Calculations on a random substitutional alloy of Mo0.125W0.875O3 in P21/c, monoclinic with r2SCAN yield a volume of 13.4 Å³ per atom. Calculations on Mn3P in I-4, tetragonal with r2SCAN yield a volume of 13.1 Å³ per atom. As measured, it has a volume of 12.13 Å³/atom (diffraction). Calculations on a random substitutional alloy of Nb3In0.75Bi0.25 in Pm-3n, cubic with r2SCAN yield a volume of 18.9 Å³ per atom. With r2SCAN, we obtain for LaTa7O19 in P-6c2, hexagonal a volume of 12.5 Å³ per atom. With r2SCAN, we obtain for MgAl10O16 in R3m, rhombohedral a volume of 9.3 Å³ per atom. With r2SCAN+rVV10, we obtain for Ca2Ni in C2/m, monoclinic a volume of 28.6 Å³ per atom. Calculations on a random substitutional alloy of Pd0.492Cu0.508 in Fm-3m, cubic with r2SCAN yield a volume of 13.3 Å³ per atom. With r2SCAN, we obtain for a random substitutional alloy of Ni2.25Nb0.75P in I-4, tetragonal (remark: The cell didn't keep the structure that is given, since its atoms moved up to 1.5 Å from their sites and it was strained by 15%, so its values are those of a distorted form) a volume of 12.3 Å³ per atom. With r2SCAN, we obtain for pyrochlore Gd2Zr2O7 a volume of 13.4 Å³ per atom. Calculations on a random substitutional alloy of Ti0.75Ta0.25Fe2 in P63/mmc, hexagonal with r2SCAN yield a volume of 13.3 Å³ per atom. Calculations on a random alloy of Ga1.5Y0.5O3 in C2/m with r2SCAN (remark: The cell didn't keep the structure that is given, since its atoms lie 0.33 Å (rms) from their sites, so its values are those of a distorted form) yield a volume of 11.7 Å³ per atom. Calculations on KTl2PaBr8 in P2/m with r2SCAN+rVV10 yield a volume of 39.7 Å³ per atom. With r2SCAN+U, we obtain for a random alloy of Ni0.75Ge0.25O in Fm-3m (remark: The cell didn't keep the structure that is given, since its atoms moved up to 1.4 Å from their sites and it was strained by 12%, so its values are those of a distorted form) a volume of 10.8 Å³ per atom. Calculations on a random substitutional alloy of SrZr0.5Sn0.5O3 in I4/mcm, tetragonal with r2SCAN (remark: The cell didn't keep the structure that is given, since the atoms of one kind of site moved 0.34 Å together, so its values are those of a distorted form) yield a volume of 13.6 Å³ per atom. Calculations on a random substitutional alloy of Ti3.75Sc1.25Si3 in P63/mcm, hexagonal with r2SCAN yield a volume of 16.3 Å³ per atom. Calculations on ordered ZnTe0.2Se0.8 in I-4m2, tetragonal with r2SCAN yield a volume of 23.8 Å³ per atom.